First-principles data

Crystal & Symmetry & Case & Method & Remark & Result & experiment \\
\hline
Bi2SSeTe & R3m & sheet, 1 layer & PW91 & - & theoretical E_g 0.99 eV & - \\
PdNiGeSi & Pmn21 & - & DFT-PBE & - & DOS within ~0.2 eV of E_F 0.260 states/eV per atom & - \\
orthorhombic Al₂NP & C222 & Se substituting for P (Se_P), under +0.8% of biaxial strain in the (110) plane (on the ordered crystal's own axes), 1 in 8 & PBE+D3(BJ) & doubtful: it includes the strain energy of another functional's geometry & substitution energy -0.49 eV & - \\
WSe₂ & - & Nb substituting for W (Nb_W) in a sheet, 11.1% Nb & DFT (LDA) & - & WF 5.63 eV & - \\
tetragonal Cu₂Ni₂Co & I4/mmm & (110) slab, 5.2 Å film & DFT-PBEsol & - & magnetization M 0.59 μB/atom & - \\
NiAs-type MgTe & - & - & DFT (r2SCAN) & - & formation energy from the elements -1.00 eV atom⁻¹ & MgTe (P63mc): formation enthalpy -208 kJ/mol (powder, tabulated experimental enthalpy) \\
CsI3 & Pnma & - & hybrid DFT (HSE06) & - & theoretical E_g 2.77 eV & band gap 1.79 eV (single crystal) \\
cubic CdRbF₃ & - & - & hybrid DFT (HSE06) & - & theoretical maximum bandgap in the neighbourhood of the Fermi energy 5.221 eV; theoretical ε(lowest unoccupied) − ε(highest occupied) 5.221 eV & - \\
trigonal Al₄CoTi₃ & P3m1 & neutral Ti-site vacancy (V_Ti) (site 2 of 3), 32-atom cell & DFT-PBEsol & - & average outward displacement of the defect's nearest neighbors -0.030 Å; largest atomic shift in the host crystal 0.486 Å & - \\
tetragonal PdS & P4₂/mmc & - & MACE-MPA-0 (machine-learned potential) & - & elastic constant C44 13.79 GPa; polycrystalline Poisson's ratio ν (Hill average) 0.396; isotropic aggregate V_P 4.665 km/s; shear sound speed (polycrystalline) 1.937 km/s; Debye temperature from elastic constants 243.1 K & - \\
orthorhombic ordered Si₀.₅Sn₀.₅ & Pmma & (100) slab, 4.1 Å film, hydrogen-capped & DFT (LDA) & - & distance between the slab's top and bottom atomic planes, not counting H 2.106 Å; minimum pair distance r_min (H atoms omitted) 2.313 Å & - \\
Ga3BP4 & P-43m & - & DFT-PBEsol & - & Vickers hardness (empirical model) 9.735 GPa; isotropic aggregate V_P 6.785 km/s; shear sound speed (polycrystalline) 4.001 km/s; Debye temperature from elastic constants 506.3 K & - \\
Sr2OS & R-3m & (11-20) surface, 7.9 Å film & DFT-PBE & - & surface formation energy 0.60 J/m2 & - \\
monoclinic GeP & C2/m & - & PBE+D3(BJ) & - & unit-cell parameter a 14.41 Å; length of lattice vector b 3.689 Å; c lattice constant 8.976 Å; crystallographic density D_x 4.361 g/cm³; avg. NN distance r_NN 2.367 Å; lattice angle β of the conventional cell 97.28 ° & a = 15.14, b = 3.638, c = 9.19 Å (on the paper's own axes); GeP (tetragonal high-pressure phase (distorted NaCl), quenched, I4mm): density 4.9 g/cm³ (X-ray density) \\
chalcopyrite ZnSiP₂ & I4̄2d & (110) slab, 3.8 Å film & DFT-PBEsol & - & electron affinity 4.38 eV & - \\
Hg3ZnS3Se & Pm & - & hybrid DFT (HSE06) & - & theoretical E_g 0.87 eV & - \\
orthorhombic TiHfSrBaO₆ & Pmm2 & - & revPBE & doubtful: it includes the strain energy of another functional's geometry & alloy formation enthalpy from the Cm parent compounds BaSrTi₂O₆ and BaSrHf₂O₆ 2.479 meV atom⁻¹ & - \\
β-TaNO & P21/c & (010) surface, 7.6 Å film & DFT-PBE & - & avg. NN distance r_NN 1.972 Å; extent of the slab's atomic coordinates along the surface normal 6.527 Å; minimum atomic pair distance r_min 1.896 Å & - \\
Ta2Nb4N3 & C2/m & - & DFT-PBE & doubtful: it includes the strain energy of another functional's geometry & alloy formation enthalpy from the P3̄1m parent compounds Nb₂N and Ta₂N -5.429 meV atom⁻¹ & - \\
tetragonal ZnPbPF & P4/nmm & (100) slab, 4.0 Å film & DFT-PBEsol & - & theoretical E_g 1.44 eV & - \\
CsCl-type GaIr & Pm3̄m & (110) slab, 8.7 Å film & DFT-PBE & - & surface formation energy 1.17 J/m2 & - \\
HfZrTi4N6 & C2/m & (100) surface, 4.6 Å film & DFT-PBEsol & - & surface formation energy 3.16 J/m2 & - \\
K6BiSbS8 & Cm & - & DFT-PBE & - & crystallographic density D_x 2.763 g/cm³; avg. NN distance r_NN 2.721 Å; unit-cell parameter a 11.55 Å; length of lattice vector b 10.90 Å; c lattice constant 7.844 Å; lattice angle β of the conventional cell 90.15 ° & - \\
rhombohedral Ag₂SiTeO₆ & R3 & - & HSE06@PBE & doubtful & theoretical maximum bandgap in the neighbourhood of the Fermi energy 2.231 eV & - \\
ZrS2 & P21/c & (001) surface, 6.2 Å film & DFT (r2SCAN) & - & ionization energy 6.69 eV & ZrS2 (P-3m1): ionisation energy 6.9 eV (single crystal, (001) face, photoemission threshold) \\
rhombohedral TaZrC₂ & R3̄m & - & DFT-PBEsol & - & unit-cell parameter a 3.208 Å; c lattice constant 15.80 Å; crystallographic density D_x 10.47 g/cm³; avg. NN distance r_NN 2.254 Å; minimum atomic pair distance r_min 2.234 Å & - \\
monoclinic In₂AlGaZn₂O₈ & C2/m & - & DFT-PBE & - & formation energy from the elements -1.81 eV atom⁻¹ & - \\
HfSSe & P3m1 & sheet, 1 layer & DFT-PBE & - & electron effective mass 0.37 m0 & - \\
α-WO₃ & P4/ncc & N substituting for O (N_O) (next to 1 W), 4.17% N & r2SCANh & doubtful: the cells may differ in a second way, such as a distortion that only some of them made, so their differences needn't come from the stated change & theoretical maximum bandgap in the neighbourhood of the Fermi energy 0.788 eV; largest atomic spin magnetic moment 0.484 μ_B & WO3 (P21/c): band gap 2.8 eV (n-type) \\
orthorhombic NiPtGe₂ & Pmc2₁ & (010) slab, 17.9 Å film & DFT-PBEsol & - & WF 4.80 eV & - \\
hexagonal ordered Ge₁.₅Si₁.₅N₄ & P6̄ & neutral Si on the Ge site (Si_Ge), 42-atom cell, from the pure elements & DFT (r2SCAN) & doubtful: it includes the strain energy of another functional's geometry & defect formation enthalpy ΔH_f -2.57 eV & - \\
orthorhombic TaGaCd₂P₄ & Pmm2 & Ge substituting for P (Ge_P) (next to 2 Cd and 2 Ta), 1 in 16 & DFT-PBEsol & - & unit-cell parameter a 3.896 Å; length of lattice vector b 7.963 Å; c lattice constant 5.869 Å; avg. dopant–NN distance (4 neighbors) 2.659 Å; change in average atomic volume -0.815 % & - \\